Compound & Symmetry & Case & Method & Remark & Result & expt. \\
\hline
RhTi(11$\bar{2}$0) & P$\bar{6}$m2, hexagonal & t$_{film}$ = 8.6 Å & PBEsol & - & density of electronic states g(E) within roughly 0.2 eV on either side of the Fermi level 1.416 states/eV per atom & - \\
Al$_{6}$Ag(11$\bar{2}$0) & R$\bar{3}$, rhombohedral & t$_{film}$ = 3.8 Å & PBE & - & electron work function 4.50 eV & - \\
ZnSnSe$_{2}$ & R3m, rhombohedral & - & HSE03 & - & calculated band-gap energy 0.66 eV & - \\
AlIn$_{2}$P$_{2}$Sb & Imm2, orthorhombic & neutral Va$_{P}$ center (next to 2 Al and 2 In), 30-atom supercell, referenced to the pure elements & AM05 & doubtful: it includes the strain energy of another functional's geometry & formation enthalpy 2.99 eV & - \\
alpha-Ti & P6$_{3}$/mmc, hexagonal & - & PBE & - & atomic volume 17.3 Å³ per atom & volume = 17.66 Å³/atom (diffraction) \\
Zn2SSe & P3m1 & (11-20) surface, 7.8 Å film & LDA & - & ionisation energy 6.31 eV & - \\
WTiCP(11$\bar{2}$0) & R3m, rhombohedral & t$_{film}$ = 6.3 Å & r2SCAN & - & density of electronic states g(E) within roughly 0.2 eV on either side of the Fermi level 0.645 states/eV per atom & - \\
Ni(111) & - & t$_{film}$ = 4.1 Å & LDA & - & net magnetic moment μ 0.70 μ_B/atom & - \\